- HfSi₂GeO₈ (space group Pm): r2SCAN+rVV10 lowest optical phonon at the zone centre (negative if imaginary) 95.05 cm⁻¹
- Ti2SiPb (space group P-6m2), -1.5% biaxial strain in the (0001) plane, other dimensions held: PBE calculated band gap 0.00 eV
- Fe₃LaSrO₇ (space group Cmm2): r2SCAN magnetic moment 0.42 μB/atom
- Sr2AlNbO6 (space group P4/mmm), -0.75% uniaxial strain along [100]: PBEsol energy relative to the unstrained cell 0.709 meV/atom, uniaxial stress, positive in tension -2.398 GPa
- Ti₂N₂O (space group Cmc2₁): MACE-MPA-0+D3(BJ) (machine-learned potential) formation energy -1.86 eV/atom
- H3AlS3 (space group P212121): PBE+D3(BJ) formation energy -0.54 eV/atom
- AlCoNb₂ (space group F4̄3m): PBE density of states within about 0.2 eV of the Fermi level 1.188 states/eV per atom, mean Fermi velocity 2.085 10⁵ m/s, spin polarisation near the Fermi level -41.37 %, largest spin moment on one atom 0.894 μB
- Zn₂SrSb₂ (space group P3̄m1): r2SCAN volume 27.3 Å³/atom [expt.: volume 27.06 Å³/atom (diffraction)]
- CrTiC₂ (space group R3̄m), biaxially strained by +1.5% in the (0001) plane: LDA density of states within about 0.2 eV of the Fermi level 0.562 states/eV per atom, mean Fermi velocity 2.657 10⁵ m/s
- VZrP₂Cl₂, 2D sheet: LDA (remark: doubtful) work function 5.16 eV
- PbF₄ (space group I4/mmm), P = 2 GPa: r2SCAN+D3(BJ) calculated smallest direct gap 2.362 eV
- In4YAl3N8 (space group Cm): PBE calculated band gap 0.88 eV
- hcp Ni (space group P63/mmc), -1.5% biaxial strain in the (0001) plane: rSCAN density of states within about 0.2 eV of the Fermi level 1.712 states/eV per atom, spin polarisation near the Fermi level -84.40 %, largest spin moment on one atom 0.731 μB [expt.: unstrained Ni (Fm-3m): ordered moment 0.6 μB (for Ni, reduced to saturation at 0 K)]
- Sr₂NaO₆Br (space group Fm3̄m): PBEsol (remark: doubtful) hole mass (harmonic mean over directions) 1.413 m_e
- Mn₂SSe (space group P3m1): PBEsol (remark: not the ground state) volume 23.0 Å³/atom
- Bi₄Si₃O₁₂ (space group I4̄3d): LDA formation energy -2.16 eV/atom